Calculated properties

According to r²SCAN, ScInGaN3 (P3m1) (remark: doubtful: it includes the strain energy of another functional's geometry) has a formation enthalpy of -0.74 eV per atom.

At the r²SCAN level, NbVCN (P3m1) shows a formation enthalpy of -0.74 eV per atom.

At the GGA-PBEsol level, MgZnTe2 (R3m) shows a formation enthalpy of -0.59 eV per atom.

At the LDA level, HfZr3N4 (P-6m2) shows a formation enthalpy of -2.15 eV per atom.

According to GGA-PBEsol, half-Heusler LiInGe (F-43m) has a formation enthalpy of -0.26 eV per atom.

According to PET-MAD-S 1.6 (machine-learned potential), A15 niobium-three-tin (Pm-3n) has a formation enthalpy of -0.22 eV per atom. When NbSn0.3333 (alloy, Pm-3n) is measured, the formation enthalpy is -21.59 kJ/mol (298 K, Knudsen effusion mass spectrometry at high temperature).

According to PET-MAD-S 1.6 (machine-learned potential), GaB2P3 (I-4m2) has a formation enthalpy of -0.33 eV per atom.

According to GGA-PBEsol, TiTaW2 (P4/mmm) has a formation enthalpy of -0.01 eV per atom.

According to revTPSS, cubic cadmium(II) selenide (F-43m) has a formation enthalpy of -0.55 eV per atom. Measurements on CdSe (α, P63mc) find a formation enthalpy of -143.1 kJ/mol (298 K).

According to SCAN, half-Heusler hafnium nickel stannide has a formation enthalpy of -0.77 eV per atom.

At the GGA-PBEsol level, PdS (P42/mmc) shows a formation enthalpy of -0.40 eV per atom. Measurements on PdS (P42/m) find a formation enthalpy of -75 kJ/mol (298 K, thermochemical tables).

At the GGA-PBEsol level, WGeV (I4mm) shows a formation enthalpy of -0.08 eV per atom.